{"formula": "Ba₄PoTe₃", "sg": "Pm3̄m, No. 221", "case": "(001) in-plane biaxial strain of +0.8%", "xc": "B3LYP", "theoretical electronic band gap [eV]": 2.67}
{"formula": "AuGeP", "sg": "P3m1, No. 156", "xc": "optB86b-vdW", "theoretical electronic band gap [eV]": 0.00}
{"formula": "KAg₂PS₄", "sg": "I4̄2m, No. 121", "observed": "optical gap 2.92 eV (at an unstated temperature, from a Tauc plot)", "xc": "r²SCAN", "theoretical electronic band gap [eV]": 1.61}
{"formula": "BiSbV₂O₈", "sg": "P2, No. 3", "xc": "B3PW91", "theoretical electronic band gap [eV]": 4.03}
{"formula": "In2Al2AsP3", "sg": "R3m", "xc": "HSE06", "theoretical electronic band gap [eV]": 1.62}
{"formula": "TaCrSiC3", "sg": "P3m1", "case": "on the lattice of TaMoSiC3", "xc": "TM", "theoretical electronic band gap [eV]": 0.00}
{"formula": "Ta₄Cr₃", "sg": "I4/mmm, No. 139", "case": "lattice parameters set to Ta₄Mo₃ values", "xc": "LDA", "theoretical electronic band gap [eV]": 0.00}
{"formula": "GaBP₂", "sg": "R3m, No. 160", "case": "(0001) in-plane biaxial strain of +2%", "xc": "evGW@r²SCAN", "theoretical electronic band gap [eV]": 1.57}